With PET-OMat-S (machine-learned potential), we obtain for orthorhombic CoMnNi$_{6}$ in Pmm2 a bulk modulus of 155 GPa.
With PET-OMat-S (machine-learned potential), we obtain for monoclinic Al$_{3}$AsInSb$_{3}$ in Cm a bulk modulus of 49 GPa.
With SevenNet-0 (machine-learned potential), we obtain for monoclinic C$_{2}$HfSi in Cm a bulk modulus of 182 GPa.
Calculations on fluorite-type Al2Cu in Fm-3m with PBEsol yield a bulk modulus of 102 GPa. Experimentally, Al2Cu (I4/mcm) has a bulk modulus of 117 GPa (powder, equation of state fit).
With MACE-MPA-0 (machine-learned potential), we obtain for tetragonal C$_{2}$TaZr in P4/mmm a bulk modulus of 329 GPa.
With MACE-MPA-0 (machine-learned potential), we obtain for rhombohedral LuNbO$_{2}$ in R-3m a bulk modulus of 205 GPa.
Calculations on rock salt lanthanum monotelluride in Fm-3m with WC yield a bulk modulus of 63 GPa. Experimentally, it has a bulk modulus of 60.6 GPa.
Calculations on HfTi5C3N3 in Cm with GFN1-xTB (tight binding) yield a bulk modulus of 229 GPa.
With MACE-MPA-0 (machine-learned potential), we obtain for PdAu5Al6 in C2/m a bulk modulus of 88 GPa.
Calculations on monoclinic ordered SnS$_{1.25}$Se$_{0.75}$ in Cm with SevenNet-0 (machine-learned potential) yield a bulk modulus of 29 GPa.
Calculations on V2MnCoSb2 in R3m with r2SCAN yield a bulk modulus of 168 GPa.
Calculations on α-alane (aluminum hydride) with PET-OMat-S+D3(BJ) (machine-learned potential) yield a bulk modulus of 31 GPa. In the lab, AlH3 (R-3c) shows a bulk modulus of 47.9 GPa (298 K, DAC XRD compression).
With PBE, we obtain for orthorhombic Ge$_{2}$TaZr in Pmmm (using the ZrTaSi$_{2}$ cell parameters) a bulk modulus of 175 GPa.
Calculations on monoclinic SSe$_{2}$TeZn$_{4}$ in Pm with Stillinger-Weber (force field) yield a bulk modulus of 79 GPa.
With GFN1-xTB (tight binding), we obtain for trigonal C$_{3}$Ge$_{3}$Si$_{5}$Sn in P3m1 a bulk modulus of 102 GPa.
With optB88-vdW, we obtain for hexagonal HfSe$_{4}$W in P-6m2 a bulk modulus of 44 GPa.
With PBE+D3, we obtain for hexagonal GaInSeTe in P-6m2 a bulk modulus of 27 GPa.
With PET-OMat-S (machine-learned potential), we obtain for tetragonal ordered AlSb$_{0.5}$As$_{0.5}$ in P-4m2 a bulk modulus of 57 GPa.
With PBEsol, we obtain for cubic AgO$_{3}$W in Pm-3m a bulk modulus of 243 GPa.
Calculations on face-centered cubic gold with PBE yield a bulk modulus of 140 GPa. Experimentally, it has a bulk modulus of 167 GPa (fcc, 298 K).
With LDA, we obtain for Li2InBi in Fm-3m (at 2 GPa) a bulk modulus of 45 GPa.
Calculations on Mg3Zn5Se2Te6 in R3m with PET-OMat-S (machine-learned potential) yield a bulk modulus of 40 GPa.
With SevenNet-0 (machine-learned potential), we obtain for rhombohedral Au$_{2}$PdSn$_{3}$ in R-3c a bulk modulus of 72 GPa.
With BLYP, we obtain for CsCl-type AuLi (using the AuZn cell parameters) a bulk modulus of 32 GPa.
Calculations on trigonal HfN$_{3}$WZr in P3m1 with SevenNet-l3i5 (machine-learned potential) yield a bulk modulus of 301 GPa.
Calculations on SnHfO4 in Cmmm with PET-OMat-S (machine-learned potential) yield a bulk modulus of 189 GPa.
With CHGNet 0.3.0 (machine-learned potential), we obtain for cubic LuMg$_{3}$ in Pm-3m a bulk modulus of 46 GPa.
Calculations on rhombohedral BiGa$_{2}$InO$_{6}$ in R3 with MACE-MPA-0+D3(BJ) (machine-learned potential) yield a bulk modulus of 147 GPa.
Calculations on Ga2PAs in P-4m2 with LDA yield a bulk modulus of 82 GPa.
Calculations on tetragonal AsGaIn$_{2}$P$_{2}$ in I-4m2 with MACE-MPA-0 (machine-learned potential) yield a bulk modulus of 64 GPa.
With PET-OMat-S (machine-learned potential), we obtain for trigonal NNbV in P3m1 a bulk modulus of 225 GPa.
Calculations on orthorhombic Mo$_{5}$Ta$_{3}$ in Pmmm with EAM (force field) yield a bulk modulus of 239 GPa.